Simulation summary

| Crystal | Symmetry | Case | Theory | Result | lab value |
|---|---|---|---|---|---|
| hexagonal ThNi2H2 | P6/mmm | - | r²SCAN | length of lattice vector a 4.319 Å; c 3.499 Å; calculated density 10.33 g/cm³; mean nearest-neighbor separation 1.898 Å | a = 3.87, c = 3.951 Å (diffraction) |
| tetragonal ordered BaZr0.5Ti0.5O3 | P4/mmm | at 8 GPa | GGA-PBEsol | length of lattice vector a 5.683 Å; c 4.052 Å; calculated density 6.467 g/cm³; mean nearest-neighbor separation 2.148 Å | - |
| orthorhombic W2TeO9 | Cmmm | - | GGA-PBE | length of lattice vector a 7.448 Å; lattice parameter b 12.78 Å; c 3.831 Å; calculated density 5.822 g/cm³; mean nearest-neighbor separation 1.917 Å; shortest W–neighbor distance in the first coordination shell 1.915 Å | - |
| trigonal TiSiC2 | P3m1 | -0.75% biaxial strain in the (0001) plane | GGA-PBEsol | length of lattice vector a 3.216 Å; c 5.109 Å; calculated density 3.627 g/cm³; mean nearest-neighbor separation 1.911 Å; shortest Si–neighbor distance in the first coordination shell 1.881 Å; maximum distance from Si to its first-shell neighbors 1.923 Å | - |
| goethite (HFeO2) | - | +0.5% uniaxial strain along [100] | GGA-PBE | length of lattice vector a 10.07 Å; lattice parameter b 3.016 Å; c 4.654 Å; calculated density 4.173 g/cm³; mean nearest-neighbor separation 1.435 Å; shortest Fe–neighbor distance in the first coordination shell 1.884 Å | HFeO2 (Pnma): a = 9.951, b = 3.018, c = 4.598 Å (273 K, diffraction, on the paper's own axes); unstrained HFeO2 (goethite (α), Pnma): density 4.27 g/cm³ |
| Ta3Ru5B2 | P4/mbm | -3.6% uniaxial strain along [110] | GGA-PBE | length of lattice vector a 9.324 Å; c 3.044 Å; calculated density 13.44 g/cm³; mean nearest-neighbor separation 2.326 Å; shortest B–neighbor distance in the first coordination shell 2.175 Å; maximum distance from B to its first-shell neighbors 2.223 Å | - |
| γ-ZnCl2 | - | - | PBE+D3(BJ) | length of lattice vector a 3.675 Å; c 10.66 Å; calculated density 3.141 g/cm³; mean nearest-neighbor separation 2.288 Å | a = 3.7, c = 10.67 Å (γ), density 3.09 g/cm³ (β, calculated from lattice parameters) |
| monoclinic Sc3Zn2InO8 | Cm | - | GGA-PBE | length of lattice vector a 17.87 Å; lattice parameter b 3.410 Å; c 5.945 Å; calculated density 4.687 g/cm³; mean nearest-neighbor separation 2.045 Å; interaxial angle β in the conventional cell 96.14 deg | - |
| rhombohedral Ti2O3 | R-3m | at 3 GPa | GGA-PBE | length of lattice vector a 6.270 Å; c 8.843 Å; calculated density 2.378 g/cm³; mean nearest-neighbor separation 1.814 Å; shortest Ti–neighbor distance in the first coordination shell 1.814 Å; maximum distance from Ti to its first-shell neighbors 1.814 Å | Ti2O3 (trigonal, R-3c) at ambient pressure: density 4.6 g/cm³ |
| rhombohedral In6GaAs7 | R3m | -0.5% biaxial strain in the (0001) plane | GGA-PBE | length of lattice vector a 4.314 Å; c 74.55 Å; calculated density 5.320 g/cm³; mean nearest-neighbor separation 2.630 Å; shortest In–neighbor distance in the first coordination shell 2.656 Å; maximum distance from In to its first-shell neighbors 2.684 Å | - |
| tetragonal ordered Cd0.25Mg0.5Zn0.25Te | P-42m | - | GGA-PBEsol | length of lattice vector a 6.358 Å; c 6.365 Å; calculated density 4.755 g/cm³; mean nearest-neighbor separation 2.703 Å; shortest Te–neighbor distance in the first coordination shell 2.651 Å; maximum distance from Te to its first-shell neighbors 2.810 Å | - |
| Cd4HgZnSe6 | Cm | at 4 GPa | GGA-PBE | length of lattice vector a 18.50 Å; lattice parameter b 4.221 Å; c 8.471 Å; calculated density 6.137 g/cm³; mean nearest-neighbor separation 2.558 Å; Se-site bond length averaged over the 4 nearest neighbours 2.595 Å | - |
| VNbO4 | P-4m2 | at 6 GPa | GGA-PBEsol | length of lattice vector a 3.395 Å; c 4.958 Å; calculated density 6.040 g/cm³; mean nearest-neighbor separation 1.959 Å; V-site bond length averaged over the 4 nearest neighbours 1.968 Å | - |
| trigonal TiPt3Se4Te4 | P3m1 | - | PBE+D3(BJ) | length of lattice vector a 3.836 Å; c 20.96 Å; calculated density 9.072 g/cm³; mean nearest-neighbor separation 2.622 Å | - |
| monoclinic Ti2NbAl9 | C2/m | - | r²SCAN | length of lattice vector a 13.79 Å; lattice parameter b 5.404 Å; c 5.072 Å; calculated density 3.812 g/cm³; mean nearest-neighbor separation 2.694 Å; interaxial angle β in the conventional cell 96.20 deg | - |
| cubic ZrO2 | Fm-3m | at 16 GPa | GGA-PBEsol | length of lattice vector a 4.960 Å; calculated density 6.706 g/cm³; mean nearest-neighbor separation 2.148 Å; shortest Zr–neighbor distance in the first coordination shell 2.148 Å; maximum distance from Zr to its first-shell neighbors 2.148 Å; relative volume change -5.433 % | ZrO2 (cubic, Fm-3m) at ambient pressure: density 5.9 g/cm³ (stabilised with CaO); ZrO2 (fluorite, Fm-3m) at ambient pressure: a = 5.09 Å (298 K) |
| monoclinic GeSi2N4 | Pm | +0.75% biaxial strain in the (100) plane | GGA-PBE | length of lattice vector a 7.772 Å; lattice parameter b 3.010 Å; c 7.878 Å; calculated density 3.847 g/cm³; mean nearest-neighbor separation 1.762 Å; shortest Ge–neighbor distance in the first coordination shell 1.826 Å | - |
| tetragonal Sr2TiCoO6 | P4/mmm | +1.5% uniaxial strain along [001] | GGA-PBEsol | length of lattice vector a 5.353 Å; c 3.915 Å; calculated density 5.595 g/cm³; mean nearest-neighbor separation 2.048 Å; shortest Sr–neighbor distance in the first coordination shell 2.677 Å; maximum distance from Sr to its first-shell neighbors 2.723 Å | - |
| orthorhombic ordered In0.8Al0.2Sb | Imm2 | at 1 GPa | GGA-PBEsol | length of lattice vector a 4.542 Å; lattice parameter b 22.63 Å; c 6.379 Å; calculated density 5.547 g/cm³; mean nearest-neighbor separation 2.741 Å; shortest In–neighbor distance in the first coordination shell 2.792 Å | - |
| orthorhombic SnAl2 | Immm | - | GGA-PBE | length of lattice vector a 3.077 Å; lattice parameter b 3.962 Å; c 10.24 Å; calculated density 4.595 g/cm³; mean nearest-neighbor separation 2.915 Å; shortest Sn–neighbor distance in the first coordination shell 3.077 Å | - |
| Mg2CdZn3Se6 | P3m1 | +0.5% biaxial strain in the (11-20) plane | GGA-PBEsol | length of lattice vector a 4.104 Å; c 20.36 Å; calculated density 4.669 g/cm³; mean nearest-neighbor separation 2.489 Å; shortest Zn–neighbor distance in the first coordination shell 2.443 Å; maximum distance from Zn to its first-shell neighbors 2.491 Å | - |
| cubic Mg16EuAl12 | I-43m | - | PBE+U | length of lattice vector a 10.58 Å | - |
| Ba2LaTaO6 | C2/m | +2% biaxial strain in the (001) plane | GGA-PBEsol | length of lattice vector a 10.70 Å; lattice parameter b 6.184 Å; c 6.114 Å; calculated density 7.033 g/cm³; mean nearest-neighbor separation 2.177 Å; shortest Ta–neighbor distance in the first coordination shell 2.006 Å | - |
| trigonal ordered Cd0.75Hg0.25S0.75Se0.25 | P3m1 | - | GGA-PBE | length of lattice vector a 4.257 Å; c 13.89 Å; calculated density 5.433 g/cm³; mean nearest-neighbor separation 2.593 Å; shortest Se–neighbor distance in the first coordination shell 2.669 Å; maximum distance from Se to its first-shell neighbors 2.695 Å | - |